Computed values

Task: estimate the Boltzmann equation in r2SCAN result for KTaO3 (potassium tantalum oxide) (Pm-3m, no. 221) (temperature: 300).
Answer: κl,avg at T = 300 K (r²SCAN) 9.6 W m⁻¹ K⁻¹, smallest principal value of the lattice thermal conductivity tensor at 300 K from the Boltzmann transport equation with r²SCAN 9.56 W m⁻¹ K⁻¹, κL,max/κL,min at 300 K (r2SCAN, BTE) 1.00, average relative linewidth ⟨Γ/ω⟩ at 300 K from the r2SCAN phonon Boltzmann equation 2.52 % and proportion of κL due to wave-like phonon tunnelling at 300 K (Boltzmann equation, r2SCAN) 6.63 %
Experimentally, it has a thermal conductivity of 13.1 W/(m K) (300 K).

Q: What does Boltzmann equation in r2SCAN give for PbLuCuSe2S (Pnma, no. 62) (temperature: 300)?
A: The κl,avg at T = 300 K (r²SCAN) is 0.57 W m⁻¹ K⁻¹, the average relative linewidth ⟨Γ/ω⟩ at 300 K from the r2SCAN phonon Boltzmann equation is 6.72 % and the proportion of κL due to wave-like phonon tunnelling at 300 K (Boltzmann equation, r2SCAN) is 28.49 %.

Task: estimate the Boltzmann equation in r2SCAN result for BePt4S5 (I-4m2, no. 119) (temperature: 300).
Answer: κl,avg at T = 300 K (r²SCAN) 47.5 W m⁻¹ K⁻¹, smallest principal value of the lattice thermal conductivity tensor at 300 K from the Boltzmann transport equation with r²SCAN 24.19 W m⁻¹ K⁻¹, κL,max/κL,min at 300 K (r2SCAN, BTE) 2.45, average relative linewidth ⟨Γ/ω⟩ at 300 K from the r2SCAN phonon Boltzmann equation 0.30 % and proportion of κL due to wave-like phonon tunnelling at 300 K (Boltzmann equation, r2SCAN) 0.00 %

Q: What does Boltzmann equation in r2SCAN give for ZnSn2O5 (Pmn2_1, no. 31) (temperature: 300)?
A: The κl,avg at T = 300 K (r²SCAN) is 17.6 W m⁻¹ K⁻¹, the smallest principal value of the lattice thermal conductivity tensor at 300 K from the Boltzmann transport equation with r²SCAN is 9.73 W m⁻¹ K⁻¹, the κL,max/κL,min at 300 K (r2SCAN, BTE) is 2.92, the average relative linewidth ⟨Γ/ω⟩ at 300 K from the r2SCAN phonon Boltzmann equation is 1.02 % and the proportion of κL due to wave-like phonon tunnelling at 300 K (Boltzmann equation, r2SCAN) is 1.77 %.

Task: estimate the Boltzmann equation in r2SCAN result for YAlO3 (P63cm) (temperature: 300).
Answer: κl,avg at T = 300 K (r²SCAN) 9.3 W m⁻¹ K⁻¹, smallest principal value of the lattice thermal conductivity tensor at 300 K from the Boltzmann transport equation with r²SCAN 8.28 W m⁻¹ K⁻¹, κL,max/κL,min at 300 K (r2SCAN, BTE) 1.39, average relative linewidth ⟨Γ/ω⟩ at 300 K from the r2SCAN phonon Boltzmann equation 2.57 % and proportion of κL due to wave-like phonon tunnelling at 300 K (Boltzmann equation, r2SCAN) 8.69 %
In experiments on YAlO3 (orthorhombic, Pnma), the thermal conductivity is 11 W/(m K) (single crystal, 300 K, undoped).

Q: What does Boltzmann equation in r2SCAN give for YAlSi2O4N2 (C2/c, no. 15) (temperature: 300)?
A: The κl,avg at T = 300 K (r²SCAN) is 10.9 W m⁻¹ K⁻¹, the smallest principal value of the lattice thermal conductivity tensor at 300 K from the Boltzmann transport equation with r²SCAN is 9.57 W m⁻¹ K⁻¹, the κL,max/κL,min at 300 K (r2SCAN, BTE) is 1.41, the average relative linewidth ⟨Γ/ω⟩ at 300 K from the r2SCAN phonon Boltzmann equation is 1.17 % and the proportion of κL due to wave-like phonon tunnelling at 300 K (Boltzmann equation, r2SCAN) is 5.15 %.

Q: What does Boltzmann equation in r2SCAN give for ZrPtSn (F-43m) (temperature: 300)?
A: The κl,avg at T = 300 K (r²SCAN) is 16.7 W m⁻¹ K⁻¹, the smallest principal value of the lattice thermal conductivity tensor at 300 K from the Boltzmann transport equation with r²SCAN is 16.74 W m⁻¹ K⁻¹, the κL,max/κL,min at 300 K (r2SCAN, BTE) is 1.00, the average relative linewidth ⟨Γ/ω⟩ at 300 K from the r2SCAN phonon Boltzmann equation is 0.35 % and the proportion of κL due to wave-like phonon tunnelling at 300 K (Boltzmann equation, r2SCAN) is 0.39 %.

Q: What does Boltzmann equation in r2SCAN give for ZnAlGeN3 (C222) (temperature: 300)?
A: The κl,avg at T = 300 K (r²SCAN) is 63.4 W m⁻¹ K⁻¹, the smallest principal value of the lattice thermal conductivity tensor at 300 K from the Boltzmann transport equation with r²SCAN is 55.74 W m⁻¹ K⁻¹, the κL,max/κL,min at 300 K (r2SCAN, BTE) is 1.22, the average relative linewidth ⟨Γ/ω⟩ at 300 K from the r2SCAN phonon Boltzmann equation is 0.38 % and the proportion of κL due to wave-like phonon tunnelling at 300 K (Boltzmann equation, r2SCAN) is 0.29 %.

Q: What does Boltzmann equation in r2SCAN give for Fe2Ga3N5 (Cmc21) (temperature: 300) (remark: without scattering by spins)?
A: The κl,avg at T = 300 K (r²SCAN) is 84.8 W m⁻¹ K⁻¹, the smallest principal value of the lattice thermal conductivity tensor at 300 K from the Boltzmann transport equation with r²SCAN is 57.20 W m⁻¹ K⁻¹ and the κL,max/κL,min at 300 K (r2SCAN, BTE) is 1.73.

Q: What does Boltzmann equation in r2SCAN give for Gd3LuGe4O14 (R-3m, no. 166) (temperature: 300) (remark: without scattering by spins)?
A: The κl,avg at T = 300 K (r²SCAN) is 3.6 W m⁻¹ K⁻¹, the smallest principal value of the lattice thermal conductivity tensor at 300 K from the Boltzmann transport equation with r²SCAN is 3.48 W m⁻¹ K⁻¹ and the κL,max/κL,min at 300 K (r2SCAN, BTE) is 1.12.

Task: estimate the Boltzmann equation in r2SCAN result for K2Hg2Sb2Te5Se (Pmn21) (temperature: 300).
Answer: κl,avg at T = 300 K (r²SCAN) 0.26 W m⁻¹ K⁻¹, smallest principal value of the lattice thermal conductivity tensor at 300 K from the Boltzmann transport equation with r²SCAN 0.20 W m⁻¹ K⁻¹, κL,max/κL,min at 300 K (r2SCAN, BTE) 1.48, average relative linewidth ⟨Γ/ω⟩ at 300 K from the r2SCAN phonon Boltzmann equation 6.78 % and proportion of κL due to wave-like phonon tunnelling at 300 K (Boltzmann equation, r2SCAN) 31.39 %

Task: estimate the Boltzmann equation in r2SCAN result for YLF (lithium yttrium fluoride) (temperature: 300).
Answer: κl,avg at T = 300 K (r²SCAN) 5.6 W m⁻¹ K⁻¹, smallest principal value of the lattice thermal conductivity tensor at 300 K from the Boltzmann transport equation with r²SCAN 5.08 W m⁻¹ K⁻¹, κL,max/κL,min at 300 K (r2SCAN, BTE) 1.33, average relative linewidth ⟨Γ/ω⟩ at 300 K from the r2SCAN phonon Boltzmann equation 2.10 % and proportion of κL due to wave-like phonon tunnelling at 300 K (Boltzmann equation, r2SCAN) 9.00 %
Experiment gives it a thermal conductivity of 6 W/(m K) (scheelite, 300 K).